Formula; Space group; System; Method; Result; experiment
body-centered cubic potassium; -; (111) surface, thickness t = 21.4 Å; PBE+D2; work function 2.21 eV; K (Im-3m): work function = 2.3 eV
hexagonal gallium nitride; -; (10-10) surface, thickness t = 11.0 Å; optB86b-vdW; electron affinity 4.29 eV; electron affinity = 4.06 eV ((10-10) face, scanning tunnelling spectroscopy in vacuum)
SnO2; P3121; (0001) surface, 6.3 Å film; GGA-PBE; electron affinity 6.70 eV; SnO2 (P42/mnm): electron affinity = 5 eV
half-Heusler FeTaSb; -; -; MACE-MPA-0 (machine-learned potential); volume 17.2 Å³ per atom; -